Computed values

| crystal | symmetry | lab value | functional | volume [Å³/atom] |
|---|---|---|---|---|
| BaNb7O9 | P4/mmm | volume = 12.86 Å³/atom (diffraction) | DFT (PBEsol) | 12.7 |